PBEsol+D3 gives LaHgGa<sub>2</sub>Al<sub>4</sub> [P4/mmm] a formation energy of -0.25 eV atom⁻¹. hybrid DFT (HSE06) predicts that La<sub>4</sub>Au<sub>3</sub>Ge [Pmm2] has a frequency of the lowest Γ-point optical mode (negative values denote imaginary frequencies) of 28.60 cm-1. PBEsol+U predicts that BeZn2SeTe2 [P3m1] has a harmonic mean of the directional hole effective masses of 0.244 mₑ. DFT (r2SCAN) gives Mg2Pt9Pd [P4/mmm] a formation energy of -0.45 eV atom⁻¹. MS-PBEl gives SrCaSc<sub>4</sub>O<sub>8</sub> [Amm2] (remark: doubtful: it includes the strain energy of another functional's geometry) a formation energy of -3.33 eV atom⁻¹. GW (G0W0@r2SCAN) gives SrAu2GeO4 [I222] a calculated bandgap of 1.46 eV. SOGGA gives Hf<sub>2</sub>FeSi<sub>2</sub> [C2/m] an electronic density of states near the Fermi level (within about 0.2 eV) of 0.501 states/eV per atom. hybrid DFT (HSE06) gives Nb<sub>2</sub>Co<sub>3</sub>Cu [R-3m] (-1% biaxial strain in the (10-10) plane) an electronic density of states near the Fermi level (within about 0.2 eV) of 0.544 states/eV per atom, a strain-induced change in total energy of 3.653 meV per atom and a half-trace of the in-plane stress tensor (compression negative) of -4.636 GPa. EV93 predicts that V<sub>3</sub>CP [Cmcm] (+1% biaxial strain in the (001) plane) has a calculated bandgap of 0.00 eV. DFT (PBEsol) gives Fe<sub>4</sub>Pd<sub>4</sub>Co<sub>5</sub> [I4/m] an electronic density of states near the Fermi level (within about 0.4 eV) of 0.798 states/eV per atom, an electron spin polarization in an energy window around E<sub>F</sub> of -57.82 % and a largest atomic spin magnetic moment of 2.838 μ_B. PET-OMat-S (machine-learned potential) predicts that K<sub>2</sub>CaTiSe<sub>4</sub> [P1] has a formation energy of -1.37 eV atom⁻¹. MACE-MPA-0 (machine-learned potential) gives CuCrS2 [P63/mmc] a formation energy of -0.47 eV atom⁻¹. HSE12 predicts that Mg<sub>2</sub>In<sub>2</sub>S<sub>3</sub>Te<sub>2</sub> [P-3m1] has a calculated E<sub>g</sub>^dir of 2.644 eV. hybrid DFT (HSE06) gives Y2Hg2In [P4/mbm] (-4.5% biaxial strain in the (100) plane) an electronic density of states near the Fermi level (within about 0.2 eV) of 0.525 states/eV per atom. SCAN0 gives Rh<sub>4</sub>Sb<sub>4</sub>SeS<sub>3</sub> [R3] a calculated E<sub>g</sub>^dir of 2.662 eV. MACE-MPA-0 (machine-learned potential) gives FeCoAl2 [I41/amd] a shear sound speed (polycrystalline) of 4.377 km s⁻¹ and a θ<sub>D</sub>^el of 637.8 K. hybrid DFT (HSE06) predicts that In5PAs4 [I-4] (at 3 GPa) has a calculated E<sub>g</sub>^dir of 0.838 eV. Measurements on unstrained Mn3P (I-4) find a band gap of 0 eV (a metal, no gap). PBEsol+DMFT gives Mn<sub>3</sub>P [I-4] (-0.8% uniaxial strain along [001]) a calculated bandgap of 0.00 eV. Measurements on unstrained GdMn2Si2 (tetragonal ThCr2Si2-type, I4/mmm) find a saturation moment per atom of 0.9 μB (5 K, vibrating sample magnetometry). PBEsol+SOC gives GdMn<sub>2</sub>Si<sub>2</sub> [I4/mmm] (+0.8% biaxial strain in the (001) plane) a magnetic moment per atom of 2.06 Bohr magnetons per atom. r2SCAN+D3(BJ) gives C<sub>12</sub>H<sub>12</sub>O<sub>4</sub> [C2/m] (at 4.5 GPa) (remark: doubtful) a harmonic mean of the directional hole effective masses of 1.310 mₑ. EAM (force field) gives TiFe<sub>5</sub>Co<sub>3</sub> [Imm2] a frequency of the lowest Γ-point optical mode (negative values denote imaginary frequencies) of 83.25 cm-1. hybrid DFT (HSE06) predicts that CoAuCu<sub>2</sub>In<sub>8</sub> [I4/mmm] has a bulk modulus K of 73 GPa. DFT (r2SCAN) gives Na9PTe3 [Pm-3m] a frequency of the lowest Γ-point optical mode (negative values denote imaginary frequencies) of 47.29 cm-1. PET-OMAD-S (machine-learned potential) predicts that MgZn<sub>6</sub>Se<sub>5</sub>Te<sub>2</sub> [R3m] (-1.6% biaxial strain in the (0001) plane) has a mean atomic volume of 24.0 Å^3/atom. CHGNet 0.3.0 (machine-learned potential) gives BaFeRhO<sub>6</sub> [P312] (at 1.5 GPa) a bulk modulus K of 75 GPa. DFT (PBEsol) predicts that Pb<sub>3</sub>Zn<sub>2</sub>CdS<sub>3</sub>Se<sub>3</sub> [Cm] has a formation energy of -0.47 eV atom⁻¹. r2SCAN+rVV10 predicts that MgZnO2 [Cm] (remark: doubtful: it includes the strain energy of another functional's geometry) has a configurational energy (Pm ordering taken as zero) of 0.747 meV per atom. Measurements on SrTiO3 (Pm-3m) find a band gap of 3.1 eV (powder, diffuse reflectance). evGW@r2SCAN gives cubic SrTiO3 [Pm-3m] a calculated bandgap of 4.30 eV. PET-OMat-S+D3(BJ) (machine-learned potential) gives Ba<sub>6</sub>SSe<sub>3</sub>Te<sub>2</sub> [C2/m] a mean atomic volume of 37.7 Å^3/atom. MVS predicts that Mn<sub>2</sub>Co<sub>4</sub>AlGe [P4/mmm] (+1.5% uniaxial strain along [001]) has a magnetic moment per atom of 1.32 Bohr magnetons per atom. PBE0 predicts that Al<sub>4</sub>NP<sub>2</sub>As [P3m1] has a calculated E<sub>g</sub>^dir of 1.242 eV. rVV10 predicts that C<sub>9</sub>H<sub>10</sub>P<sub>2</sub> [P2<sub>1</sub>] (remark: doubtful) has an average electron effective mass of 2.99 mₑ.